Co5Cu3 in P-6m2, -2.4% biaxial strain in the (0001) plane / SevenNet-l3i5 (machine-learned potential) / volume 10.9 Å³/atom
trigonal CdMnSe$_{2}$ in P$\bar{3}$m1 / DFT-PBEsol (remark: not the ground state) / volume 20.8 Å³/atom
orthorhombic InGa$_{2}$N$_{3}$ in Imm2 / DFT-PBE / volume 13.1 Å³/atom
beta-Li$_{3}$N in P6$_{3}$/mmc / DFT-PBEsol / volume 8.4 Å³/atom; vs measured: Li3N (P6/mmm): volume 11.36 Å³/atom (diffraction)
B1-MoN / TPSS / volume 10.2 Å³/atom; vs measured: MoN (P63mc): volume 10.01 Å³/atom (diffraction)
orthorhombic PbGeO$_{2}$ in Cmc2$_{1}$ / rev-vdW-DF2 / volume 16.5 Å³/atom
trigonal MgBeO$_{2}$ in P3m1, +0.5% uniaxial strain along [1-100] / SevenNet-0 (machine-learned potential) / volume 9.6 Å³/atom
Ti3IrSi4 in Pm / DFT (r2SCAN) / volume 14.4 Å³/atom
2H-SiC in P63mc, -0.5% uniaxial strain along [0001] / DFT (LDA) / volume 10.0 Å³/atom; vs measured: unstrained SiC (P63mc): volume 10.34 Å³/atom (diffraction)
InGaAl₂Se₆ in #164 / SCAN / volume 24.2 Å³/atom
trigonal Pb$_{3}$HfZrRuO$_{9}$ in P3m1 / DFT-PBEsol / volume 13.5 Å³/atom
trigonal TiMoSe$_{3}$Te in P3m1 / PBE+D3(BJ) / volume 21.2 Å³/atom
monoclinic CaMgZn$_{4}$As$_{4}$ in P2/m / DFT-PBE / volume 20.8 Å³/atom
trigonal MgGeN$_{2}$ in P3m1, at 4 GPa / PET-OMat-S (machine-learned potential) / volume 12.0 Å³/atom
monoclinic Sb$_{4}$GaVO$_{10}$ in Cm, -2.4% biaxial strain in the (001) plane / PET-OMat-S (machine-learned potential) / volume 14.8 Å³/atom
tetragonal Cs$_{3}$ZnBr$_{5}$ in I4/mcm, -4.5% biaxial strain in the (001) plane / DFT-PBEsol / volume 36.2 Å³/atom